DFT results

## MgZn2O3 (space group #156), uniaxially strained by +0.5% along [0001]
PBEsol results
isotropic shear modulus μ (Hill approximation): 41.19 GPa
polycrystalline Young's modulus (Hill): 112.2 GPa
C11: 212.6 GPa
C12: 108.0 GPa
C13: 89.27 GPa

## ZnTe (space group F-43m), +1% biaxial strain in the (111) plane
PBEsol results
isotropic shear modulus μ (Hill approximation): 24.01 GPa
polycrystalline Young's modulus (Hill): 61.87 GPa
strain energy per atom: 1.084 meV per atom
Poisson's ratio νH in the Hill approximation: 0.288
polycrystalline longitudinal sound velocity: 3.776 km/s
measured: unstrained ZnTe (F-43m): shear modulus = 23.4 GPa, Young's modulus = 61.1 GPa, Poisson's ratio = 0.31, longitudinal speed of sound = 3.8 km/s (298 K)